Computed values

At the r2SCAN level, hexagonal SrAu5 (space group P6/mmm) shows a R at λ = 450 nm of 49 %, a R at λ = 550 nm of 62 %, a R at λ = 633 nm of 62 % and a R at λ = 650 nm of 61 %.
Measurements on GdCu2Ge2 (I4/mmm) find a plasma energy of 3.34 eV (in the basal plane, 295 K, Drude-Lorentz fit of reflectivity). At the r2SCAN level, tetragonal GdCu2Ge2 (space group I4/mmm) shows an unscreened Drude plasma energy of 4.60 eV, a minimum Drude plasma frequency over polarization directions of 4.36 eV, a lowest plasmon excitation energy of 15.86 eV, a solar absorptance αs (opaque) of 45 %, a T_lum (film thickness 10 nm) of 28 % and a hyperbolic bandwidth of 0.00 eV.
At the r2SCAN level, monoclinic Ba2IrO4 (space group P2_1/c) shows a magnitude of ms(Ir) with SOC of 1.10 μB and a magnitude of ms(O) with SOC of 0.24 μB.
According to r2SCAN, La2Ni4AuGe3 (space group P-4m2) has a maximum ρλ over the transport axes of 26.4 ×10⁻¹⁶ Ω m².
According to r2SCAN, hexagonal MgRh6Si4 (space group P-6m2) has a Bader partial charge averaged over Mg sites of 1.65 e, a Bader partial charge averaged over Rh sites of -0.82 e and a Bader partial charge averaged over Si sites of 0.81 e.
According to r2SCAN, orthorhombic Sc5Pd4Si6 (space group Immm) has a volume-normalized absorption cross section of a small nanosphere in water (400–700 nm) of 13 μm²/μm³ and a volume-normalized absorption cross section of a small nanosphere in water (700–1350 nm) of 4.7 μm²/μm³.
At the r2SCAN level, Nb2Pd3Pt4 (space group C2/m) shows a niobium 4d occupation number per atom of 4.0, a barycentre of the filled part of the Nb 4d band referenced to the Fermi energy of -3.18 eV, a palladium 4d occupation number per atom of 9.2, a barycentre of the filled part of the Pd 4d band referenced to the Fermi energy of -3.23 eV, a platinum 5d occupation number per atom of 8.9 and a barycentre of the filled part of the Pt 5d band referenced to the Fermi energy of -3.59 eV.
At the r2SCAN level, tetragonal Cu2AgAu (space group P4/mmm) shows a Bader partial charge averaged over Cu sites of 0.25 e, a Bader partial charge averaged over Ag sites of 0.01 e and a Bader partial charge averaged over Au sites of -0.50 e.
According to r2SCAN, orthorhombic Y3Ni2Al9 (space group Immm) has a R at λ = 450 nm of 52 %, a R at λ = 550 nm of 54 %, a R at λ = 633 nm of 54 % and a R at λ = 650 nm of 54 %.
According to r2SCAN, BaCaGaF7 (space group P2/c) has a conduction-band effective mass of 0.58 m₀.
At the r2SCAN level, monoclinic Pd5Pt5In2 (space group C2/m) shows a theoretical band gap Eg of 0.00 eV.
As measured, CH4MoN2O4 (P2/c) has a volume of 10.04 Å³/atom (100 K, diffraction). According to r2SCAN+rVV10, monoclinic CH4MoN2O4 (space group P2/c) has an atomic volume of 9.9 Å³ per atom.
According to r2SCAN+U+rVV10 shifted to the HSE06 gap, trigonal NiTcI6 (space group P-31m) has a RI (long-wavelength limit) of 2.68, an optical permittivity ε_opt of 7.20, a real part of the complex refractive index at 589 nm of 3.92, a long-wavelength birefringence of 0.229, a Δn at 589 nm of 1.094 and a direct optical absorption onset E_onset at 1 μm⁻¹ of 1.85 eV.
At the r2SCAN level, trigonal ordered Hf0.75Zr0.25As0.5P0.5 (space group P3m1) shows an ε″ (interband, 3 eV) of 11 and an ε″ (interband, 5 eV) of 9.9.
At the r2SCAN level, trigonal Ca2CuZn6 (space group P-3m1) shows an ε1 at 633 nm of -22 and an ε2 at 633 nm of 13.
According to r2SCAN shifted to the HSE06 gap, monoclinic potassium lutetium diphosphate (space group P2_1/c) has a direct optical absorption onset E_onset at 1 μm⁻¹ of 7.75 eV, a theoretical optical absorption onset relative to Eg of 0.82 eV, a direct optical absorption onset E_onset at 10 μm⁻¹ of 8.72 eV, a direct-transition absorption coefficient α(589 nm) of 0.00 per μm and a η_max of an ideal 0.5 μm thick solar cell (direct transitions only) of 0.0 %.